Computed values

compound & symmetry & case & measured & theory & remark & magnetization M [μ_B/atom] \\
\hline
zinc-blende MnAs & - & - & MnAs (P63/mmc): saturation moment per atom 1.65 μB (0 K, absolute saturation) & optB88-vdW & - & 1.73 \\
ilmenite-type MnNiO$_{3}$ & - & +1.5% uniaxial strain along [1-100] & unstrained MnNiO3 (ilmenite, R-3): saturation moment per atom 0.14 μB (approximate, per formula unit) & PW91 & not the ground state & 1.00 \\
cubic Ba$_{2}$MgOsO$_{6}$ & Fm$\bar{3}$m & at 3 GPa & - & WC & - & 0.17 \\
tetragonal TiTaO$_{4}$ & I$\bar{4}$m2 & - & - & revPBE & - & 0.13 \\
CoPd & P3m1 & - & CoPd (Fm-3m): saturation moment per atom 1.16 μB (extrapolated to 0 K and infinite field, magnetic induction) & GGA-PBEsol & - & 1.09 \\
Mn2FePtZn4 & Pmmm & +1% uniaxial strain along [100] & - & GGA-PBEsol & - & 1.06 \\
tetragonal MnS & I$\bar{4}$m2 & -2.25% biaxial strain in the (001) plane, other dimensions held & - & GGA-PBEsol & - & 0.00 \\
cubic PrN & Fm$\bar{3}$m & - & - & r²SCAN & - & 0.97 \\
orthorhombic SrNiOS & Pmmm & - & - & BLYP & doubtful & 0.15 \\
MoReS2Se2 & P-6m2 & - & - & PBE+D3(BJ) & - & 0.08 \\
stannite-type Cu$_{2}$MnSnS$_{4}$ & - & +0.75% biaxial strain in the (001) plane & unstrained Cu2MnSnS4 (I-42m): saturation moment per atom 0.5875 μB (in a saturating field, 1.4 K, vibrating-sample magnetometry) & HSEsol & - & 0.62 \\
V$_{3}$SSe$_{2}$Te$_{3}$ & - & nanosheet & - & GGA-PBEsol & - & 0.29 \\